{"formula": "Al3 Pt1 Rh1 Ru1", "sg": "Amm2, no. 38", "case": "(010) facet, film thickness 4.2 Å", "xc": "DFT (PBEsol)", "E_vac − EF [eV]": 4.91}
{"formula": "Ba4SbBiO", "sg": "I4mm", "case": "(100) surface, 10.4 Å film", "xc": "DFT (PBEsol)", "surface energy σ [J/m^2]": 0.54}
{"formula": "ordered K0.5Na0.5TaO3", "sg": "Fm-3m, no. 225", "case": "lithium on the sodium site, 1 out of 4", "xc": "hybrid DFT (HSE06)", "remark": "doubtful: it includes the strain energy of another functional's geometry", "energy of substitution [eV]": 0.01}
{"formula": "BaHgSe2", "sg": "Pmc21", "measured": "a = 4.358, b = 14.881, c = 7.59 Å (153 K, diffraction, on the paper's own axes)", "xc": "DFT (r2SCAN)", "length of lattice vector a [angstrom]": 4.408, "b [angstrom]": 15.04, "cell length c [angstrom]": 7.677}
{"formula": "SnGe5Se3TeS2", "sg": "Cm", "xc": "hybrid DFT (HSE06)", "calculated electronic band gap [eV]": 0.32}
{"formula": "Co1 In2", "sg": "I4/mcm, no. 140", "case": "(101) facet, film thickness 10.5 Å", "xc": "hybrid DFT (HSE06)", "E_vac − EF [eV]": 4.28}
{"formula": "Cu1 S2 Y1", "sg": "P21/c, no. 14", "case": "neutral copper vacancy, relative to the pure elements, supercell of 32 atoms", "xc": "DFT (r2SCAN)", "E_form [eV]": 0.60}
{"formula": "ordered Mg0.5Zn0.5Te", "sg": "Pmn21, no. 31", "xc": "AM05", "E_f [eV/atom]": -0.53}
{"formula": "Al6 Cu3 Sr2", "sg": "P-62m, no. 189", "case": "(10-10) facet, film thickness 6.7 Å", "xc": "rev-vdW-DF2", "remark": "doubtful", "density of electronic states g(E) within roughly 0.2 eV on either side of the Fermi level [states/eV per atom]": 0.420}
{"formula": "In2Al2N3P", "sg": "Pm", "case": "neutral In-on-Al antisite (site 2 of 4), 32-atom cell", "xc": "r²SCAN+SOC", "calculated energy gap between occupied and unoccupied states [eV]": 0.000}
{"formula": "O2 Pd1 Rb2", "sg": "Cmc21, no. 36", "case": "barium on the rubidium site (4-fold site), 1 out of 12", "xc": "DD-RSH-CAM", "remark": "doubtful", "calculated largest energy gap near the Fermi level [eV]": 1.964, "calculated energy gap between occupied and unoccupied states [eV]": 1.964}
{"formula": "lead metastannate", "sg": "R-3, no. 148", "case": "(11-20) facet, film thickness 5.5 Å", "xc": "hybrid DFT (HSE06)", "electron affinity [eV]": 2.84}
{"formula": "Ge1 Ni5", "case": "(100) thin film, around 11 angstroms thick, outermost nickel swapped out for palladium", "xc": "hybrid DFT (HSE06)", "calculated electronic band gap [eV]": 0.00}
{"formula": "beta-Ti3Au", "sg": "Pm-3n", "case": "Mo substituting for Au, 25% Mo", "xc": "HSE12s", "density of electronic states g(E) within roughly 0.4 eV on either side of the Fermi level [states/eV per atom]": 0.981}
{"formula": "C1 In1 Ti1 V1", "sg": "P63mc, no. 186", "case": "neutral indium vacancy, relative to the pure elements, supercell of 32 atoms", "xc": "r²SCAN+D3(BJ)-ATM", "remark": "doubtful: the cells may be in different spin or electronic states, so their differences needn't come from the stated change", "E_form [eV]": 2.16}
{"formula": "Co3 Si1", "sg": "P63/mmc, no. 194", "case": "arsenic on the silicon site, 1 out of 6", "xc": "DFT (LDA)", "remark": "doubtful: it includes the strain energy of another functional's geometry", "energy of substitution [eV]": 1.05}
{"formula": "Fe4 Hf1 Pt1", "sg": "F-43m, no. 216", "case": "neutral platinum vacancy, 24-atom host supercell", "xc": "DFT (r2SCAN)", "remark": "doubtful", "total magnetic moment per cell [Bohr magnetons]": 38.28}
{"formula": "K2MnCl4Br2", "sg": "I4/mmm", "xc": "DFT (r2SCAN)", "effective mass of electrons [m_e]": 0.69}
{"formula": "Cr1 Ga4", "sg": "R-3m, no. 166", "case": "titanium on the chromium site, 1 out of 5", "xc": "hybrid DFT (HSE06)", "density of electronic states g(E) within roughly 0.4 eV on either side of the Fermi level [states/eV per atom]": 0.246}
{"formula": "ordered AgTe1.5S0.5", "sg": "Cc, no. 9", "xc": "DFT (PBEsol)", "remark": "without LO-TO splitting", "highest Γ-point phonon frequency [1/cm]": 197}
{"formula": "Co1 Ge2 Hf2", "sg": "P4/mbm, no. 127", "case": "(100) facet, film thickness 12.4 Å", "xc": "hybrid DFT (HSE06)", "density of electronic states g(E) within roughly 0.2 eV on either side of the Fermi level [states/eV per atom]": 0.237}
{"formula": "Pd5 Si1 Zn2", "sg": "Pbam, no. 55", "case": "copper on the zinc site, 1 out of 8", "xc": "hybrid DFT (HSE06)", "remark": "doubtful: it includes the strain energy of another functional's geometry", "energy of substitution [eV]": 0.93}
{"formula": "Cu2 Hf1 In1", "case": "(110) thin film, with a thickness of about 9 Å", "xc": "TM", "E_vac − EF [eV]": 4.58}
{"formula": "Mn1 Rh5", "sg": "P4/mmm, no. 123", "xc": "DFT (r2SCAN)", "density of electronic states g(E) within roughly 0.4 eV on either side of the Fermi level [states/eV per atom]": 1.127, "largest single-site spin moment (m_max) [Bohr magnetons]": 3.688}